With DFT-r2SCAN, we obtain for KAgGa2S4 (I-42m) a volume of 23.8 Å³ per atom.
Calculations on ordered Ba$_{0.75}$Sr$_{0.25}$Mg (Im$\bar{3}$m) with PET-OMAD-S (machine-learned potential) yield a volume of 38.2 Å³ per atom.
With MACE-MPA-0+D3(BJ) (machine-learned potential), we obtain for titanium zirconium tin sulfide (TiZrSnS$_6$) (Cm) ((001) in-plane biaxial strain of -0.8%) a volume of 20.8 Å³ per atom.
Calculations on BaCaY4O8 (F-43m) with BEEF-vdW yield a volume of 17.2 Å³ per atom.
With DFT (LDA), we obtain for KAgNaIrH$_6$ (F$\bar{4}$3m) a volume of 10.4 Å³ per atom.
Calculations on Heusler HfPd2Sn (Fm-3m) (+0.8% biaxial strain in the (001) plane) with DFT-r2SCAN yield a volume of 17.6 Å³ per atom.
With DFT-PBEsol, we obtain for ordered Cd$_{0.5}$Hg$_{0.5}$S (P3m1) (SL with (m, n) = (3, 3)) a volume of 25.0 Å³ per atom.
Calculations on CaAl$_2$O$_4$ (monocalcium aluminate) (P2$_1$/m) with rigid-ion Morse (force field) yield a volume of 10.2 Å³ per atom. Measurements on CaAl2O4 (P21/c) find a volume of 12.76 Å³/atom (diffraction).
Calculations on scandium lanthanum bismuth oxide (Sc$_4$La$_3$BiO$_{12}$) (P1) ((001) in-plane biaxial strain of +1%) with DFT-r2SCAN yield a volume of 13.6 Å³ per atom.
Calculations on Cu$_2$O (copper(I) oxide) (Pn$\bar{3}$m) with optB88-vdW yield a volume of 13.2 Å³ per atom. When it is measured, the volume is 12.97 Å³/atom (diffraction).
Calculations on Ca$_2$ScWS$_3$O$_3$ (P1) with DFT-r2SCAN yield a volume of 17.3 Å³ per atom.
With HSE12s, we obtain for TiPdNiGa intermetallic (F$\bar{4}$3m) a volume of 13.7 Å³ per atom.
Calculations on ordered SnSe$_{0.75}$Te$_{0.25}$ (R$\bar{3}$m) with DFT-r2SCAN yield a volume of 28.5 Å³ per atom.
Calculations on InGaPAs (Pmm2) with rVV10 yield a volume of 25.4 Å³ per atom.
With Stillinger-Weber (force field), we obtain for Zn2STe (P3m1) (+1% uniaxial strain along [11-20]) a volume of 24.2 Å³ per atom.
With PET-OMAD-S (machine-learned potential), we obtain for cotunnite-type magnesium hydride a volume of 8.1 Å³ per atom. As measured, MgH2 (P42/mnm) has a volume of 10.27 Å³/atom (diffraction).